DFT results

Crystal, Space group, System, Theory, Average volume per atom [A^3/atom], experimental value
B2 Ge1 Sn1 V4, P-6m2, -, PET-MAD-S 1.6 (machine-learned potential), 13, -
CuAl2-type Zr2Ni, -, -, PET-OMat-S (machine-learned potential), 18, volume = 18.32 Å³/atom (diffraction)
S5 Se5 V4 Zr1, P3m1, -, r2SCAN+D3(BJ), 20, -
Ge1 Si4 Sn1, P3m1, +1.6% strain applied along the [0001] axis, DFT-PBEsol, 23, -
Al2PSb, R3m, -, optB86b-vdW, 25, -
Ge1 La2 Ni3, P-6m2, ε_biax = -1% in the (0001) plane, DFT-r2SCAN, 20, -
Na2YBiTe4, P2/m, +2% biaxial strain in the (100) plane, WC, 32, -
Sn5GeSi4C2, Cm, -1% biaxial strain in the (001) plane, PET-MAD-S 1.6 (machine-learned potential), 22, -
As1 O3 Sc1, R3m, -, SevenNet-0 (machine-learned potential), 15, -
AgInSTe, I212121, -, r2SCAN0, 29, -
Cd1 Cu1 La2 Si2, P-6m2, -, vdW-DF-cx, 23, -
Cd2 Mg3 S2 Te3, R3m, ε_biax = -1% in the (0001) plane, DFT-HSE06, 30, -
Co4 Hf3 V1, Im-3m, -, r2SCAN-L, 15, -
Pd4 Pt1, Fmmm, -, DFT-HSE06, 15, -
1T-titanium diselenide, -, +2.4% strain applied along the [11-20] axis, rVV10, 23, unstrained TiSe2 (P-3m1): volume = 21.60 Å³/atom (diffraction)
CuAlSTe, I212121, -, vdW-DF2, 25, -
Mg1 S4 W1, P2/c, -, PET-OMAD-S (machine-learned potential), 20, -
ZrTi5Zn2In4, I4mm, -, DFT-r2SCAN, 18, -
KZnAs, P4/nmm, -, DFT-PBEsol, 23, KZnAs (P63/mmc): volume = 26.43 Å³/atom (diffraction)
Ni1 Ru2, P-3m1, -, DFT-PBEsol, 13, -
MgLaNO, Pmc21, -, r2SCAN+D3(BJ)-ATM, 16, -
P2 Pd2 Sr1, P4/mmm, -, r2SCAN-L, 18, P2 Pd2 Sr1 (I4/mmm): volume = 17.48 Å³/atom (diffraction)
InGa2AlP4, Pm, -, PET-OMat-S (machine-learned potential), 22, -
Ba10CaLa, I4/mmm, -1% biaxial strain in the (100) plane, MACE-MPA-0 (machine-learned potential), 57, -
Al3 Cu1, Pmmn, -, PET-OMAD-S (machine-learned potential), 15, -
As4 Ga1 In3, P2/m, at 3 gigapascals, PET-OMAD-S (machine-learned potential), 21, -
Ba1 Cd1 Ge2 Mg1, F222, -, DFT (LDA), 23, -
silica, C2, -, DFT (LDA), 16, SiO2 (P3221): volume = 12.57 Å³/atom (diffraction)
IrAgSn4, P4/mmm, -, DFT-r2SCAN, 23, -
Hf1 Pt2 Zr3, P4mm, -, DFT (LDA), 19, -
Al3 In2 N4 Sb1, R3m, -, DFT-PBEsol, 15, -
tungsten monoboride, P2_1/m, -, HISS, 10, WB (I41/amd): volume = 10.27 Å³/atom (diffraction)